First-principles data

hybrid DFT (HSE06) gives CaIrAu (Imma) an average volume per atom of 19 Å^3/atom. DFT-PBEsol gives PtZn₇Ni (Fmm2) an average volume per atom of 13 Å^3/atom. PET-OMat-S (machine-learned potential) gives LiHfRhPb (F4̄3m) an average volume per atom of 17 Å^3/atom. GFN1-xTB (tight binding) gives Ga4AlInN6 (R3) an average volume per atom of 13 Å^3/atom. BEEF-vdW predicts that HfZrNi₂Au (Cmmm) ((001) biaxial strain, ε = -1%) has an average volume per atom of 16 Å^3/atom. hybrid DFT (HSE06) gives Y₄Pt₃Ga (Pmm2) ((001) biaxial strain, ε = -2%) an average volume per atom of 22 Å^3/atom. Experiment gives NaNiO2 (C2/m) a volume of 9.98 Å³/atom (diffraction). DFT-PBEsol gives O'3-NaNiO₂ an average volume per atom of 10 Å^3/atom. MACE-MPA-0 (machine-learned potential) gives Co₃PdTe₈ (C2/m) an average volume per atom of 24 Å^3/atom. In the lab, unstrained HfSiO4 (I41/amd) shows a volume of 10.73 Å³/atom (diffraction). MACE-MPA-0 (machine-learned potential) gives HfSiO₄ (F4̄3m) (uniaxially strained by -2.4% along [110]) an average volume per atom of 23 Å^3/atom. DFT-PBEsol gives MgCdCo₂Ni₂In₂ (P4̄m2) an average volume per atom of 14 Å^3/atom. rev-vdW-DF2 gives MnPdPtO₆ (P3̄1c) (spin-restricted) an average volume per atom of 11 Å^3/atom. PET-OMat-S (machine-learned potential) gives Sn₆GePb₅ (P3m1) an average volume per atom of 38 Å^3/atom.